Calculated properties

## LaN (lanthanum mononitride) (space group Imm2)
r2SCANh results
mean atomic volume: 18.7 Å3/atom
expt.: LaN (Fm-3m): volume = 18.30 Å³/atom (diffraction)

## AlMo₃Ge₃Si₂ (space group C2)
a learned potential, on a structure that the potential relaxed and DFT didn't results
volume after relaxation with a machine-learning interatomic potential instead of DFT: 14.31 Å3/atom
MLIP formation energy (MLIP-relaxed structure, no DFT relaxation): -0.292 eV per atom
ΔE_MLIP vs. competing phases (MLIP-relaxed, not DFT-relaxed): 26 meV atom⁻¹

## ZnSi₂PN₅ (space group Cmc2₁)
r2SCAN results
magnetic moment: 0.00 μB/atom

## Sc₂Y₂Te₃Se₂S₂ (space group P2/m)
HSE06 results
calculated min. direct gap: 1.22 eV

## MgTiSb2O8 (space group Cmmm), temperature: 300, grain: 20
HSE06 results
κL,c (300 K, BTE, HSE06): 28.16 W m⁻¹ K⁻¹

## ZrAlO₂N (space group P6₃/mmc)
HSE06 results
formation energy per atom: -2.56 eV per atom

## Pd₁₂P₂H₅ (space group P4mm), temperature: 300
PET-MAD, anharmonic (SCPH), static frequency at 300 K, on a structure that the potential relaxed and DFT didn't results
static frequency of the lowest Γ-point optical phonon at room temperature from SCPH with a machine-learned potential: 24 cm-1

## YGeSiH₄BrF₂ (space group P2/m)
an independent-particle absorption spectrum (r2SCAN, shifted to HSE06's gap) results
calculated offset of the absorption edge above Eg: 0.18 eV
birefringence at a wavelength of 589 nm: 0.370
refractive index at a wavelength of 589 nm: 1.91

## ScAsS₄ (space group P1̄)
r2SCAN results
calculated Kane energy parameter of the lowest vertical band-to-band transition: 0.00 eV

## Al₂PdRu (space group P4/mmm)
r2SCAN results
mean atomic volume: 13.5 Å3/atom

## Cd₄MgS₅ (space group I4̄)
Boltzmann equation in r2SCAN+rVV10 results
proportion of κL due to wave-like phonon tunnelling at room temperature (Boltzmann equation, r2SCAN): 1.43 %
lattice thermal conductivity anisotropy ratio κ_max/κ_min at room temperature (BTE, r2SCAN): 1.26
lattice thermal conductivity along the least conductive direction at room temperature (dispersion-corrected r2SCAN): 5.80 W m⁻¹ K⁻¹
r2SCAN BTE mode-averaged phonon linewidth normalized by frequency at room temperature: 1.20 %
r2SCAN BTE lattice thermal conductivity at room temperature, averaged over x, y and z: 6.81 W m⁻¹ K⁻¹

## CoO₂ (cobalt(IV) oxide) (space group C2/m)
r2SCAN+U results
mass density: 4.81 g/cm³
E_hull (compound itself excluded from the hull): 159 meV atom⁻¹

## NiZn₄O₅ (space group P1)
r2SCAN+U results
mean atomic volume: 11.8 Å3/atom

## Cr₂SiO₅ (space group I4₁/amd), compare: mixture
PBEsol against the same mixture relaxed again results
PBEsol energy relative to the mixture of competing phases: 33 meV atom⁻¹

## VMg₃O₂N₂ (space group R3̄m)
r2SCAN results
polarization-dependent reflectance difference (555 nm): 3 points

## TlCu2AsS4 (space group Ama2), temperature: 300
r2SCAN results
κL along the highest-κ direction at room temperature (r2SCAN, BTE): 0.60 W m⁻¹ K⁻¹
average lattice thermal conductivity κL at room temperature without isotope scattering (Boltzmann transport equation, r2SCAN): 0.58 W m⁻¹ K⁻¹
relative weight of four-phonon processes in the scattering of heat-conducting phonons at room temperature (r2SCAN Boltzmann transport): 17.6 %
phonon mean free path at which the normalized cumulative κL reaches 0.5 (BTE with r2SCAN, T = 300 K): 25.0 nm
lattice thermal conductivity along the a axis at room temperature from the Boltzmann transport equation with r2SCAN: 0.60 W m⁻¹ K⁻¹
BTE-calculated b-direction phonon thermal conductivity κph at room temperature in r2SCAN: 0.60 W m⁻¹ K⁻¹